Calculations on wolframite-type TaInO$_4$ with r2SCAN meta-GGA yield a volume of 12.1 A^3/atom. In experiments on TaInO4 (P2/c), the volume is 11.98 Å³/atom (diffraction).

Calculations on GaAl$_2$In$_3$N$_6$ (space group P31m) with AM05 (remark: doubtful: it includes the strain energy of another functional's geometry) yield a formation enthalpy of -0.53 eV atom⁻¹.

With DFT (PBEsol), we obtain for $\mathrm{Cu_{Cd}}$ in B1 CdS (substituted fraction x = 1/16) (remark: doubtful: the moment doesn't fit the electron count, so bands are partly filled on this k-mesh) a net spin magnetic moment per cell of 0.852 Bohr magnetons and a maximum local spin moment of 0.277 Bohr magnetons.

With DFT (PBE), we obtain for $\mathrm{Mg_{Ag}}$ (site 2 of 2) in Cu$_3$Ag$_3$N$_2$ (space group P-4m2) (substituted fraction x = 1/12) (remark: doubtful) a net spin magnetic moment per cell of 0.017 Bohr magnetons and a maximum local spin moment of 0.000 Bohr magnetons.

Calculations on neutral $\mathrm{Fe_{Ni}}$ (next to 4 Ni, 4 Pd and 4 Pt) in Ni$_4$Pd$_2$PtFe (space group P4mm) (supercell of 32 atoms) with DFT (PBEsol) yield an electronic density of states near the Fermi level (within about 0.4 eV) of 1.154 states/eV per atom, a spin polarisation near the Fermi level of -41.84 %, a net spin magnetic moment per cell of 27.79 Bohr magnetons and a maximum local spin moment of 2.976 Bohr magnetons.

With r²SCAN+D3(BJ), we obtain for a (110) film of CdO (thickness t ≈ 8 Å) a calculated VBM–CBM gap of 0.00 eV.

With DFT (PBE), we obtain for ordered Al$_{0.4}$In$_{0.6}$P$_{0.6}$Sb$_{0.4}$ (space group Cm) a formation enthalpy of -0.25 eV atom⁻¹.

Calculations on beta-cristobalite SiO$_2$ (space group I-42d) with PBE0@PBE yield a calculated VBM–CBM gap of 8.31 eV. In experiments on SiO2 (α-quartz, P3121), the band gap is 8.9 eV.

With DFT (PBE), we obtain for the Co(1 1 0) surface (space group Fm-3m) (slab thickness = 7.5 Å) a calculated VBM–CBM gap of 0.00 eV. In experiments on bulk Co (A1, Fm-3m), the band gap is 0 eV (metallic, no gap).

Calculations on a sheet of BiSbTe3 (space group R3m) (3 layers) with DFT (PBE) (remark: doubtful) yield an ionisation energy of 4.79 eV.

Calculations on the AlIn$_2$As$_3$(1 0 0) surface (space group Imm2) (slab thickness = 6.3 Å) with DFT-LDA (remark: doubtful: it includes the strain energy of another functional's geometry) yield a surface formation energy of 0.76 J/m^2.

With SevenNet-l3i5 (machine-learned potential), we obtain for $\mathrm{B_{N}}$ (site 1 of 3) in Zr$_6$CN$_3$ (space group R3) (substituted fraction x = 1/9) a substitution energy E$_{sub}$ of 2.26 eV.

Calculations on the Ni$_2$Ge$_3$(10-10) surface (space group P-3m1) (slab thickness = 10.5 Å) with SevenNet-l3i5 (machine-learned potential) yield a surface formation energy of 0.75 J/m^2.

With r2SCAN meta-GGA, we obtain for PbGeCSi (space group P3m1) a calculated VBM–CBM gap of 0.00 eV.

Calculations on the Hf$_2$CSi(1 0 0) surface (space group Pmn2$_1$) (slab thickness = 6.4 Å) with DFT (PBEsol) yield an average nearest-neighbor distance ⟨d$_{NN}$⟩ of 2.232 angstrom, a z$_{max}$ − z$_{min}$ of the slab's atomic positions of 5.731 angstrom and a shortest interatomic distance of 2.063 angstrom.

Calculations on karrooite (Ti$_2$MgO$_5$) (space group Cmcm) with r2SCAN meta-GGA (remark: doubtful: it includes the strain energy of another functional's geometry) yield a formation enthalpy of -3.29 eV atom⁻¹. Experimentally, Ti2MgO5 (Cmcm) has a formation enthalpy of -2509 kJ/mol (298 K, NIST-JANAF thermochemical tables).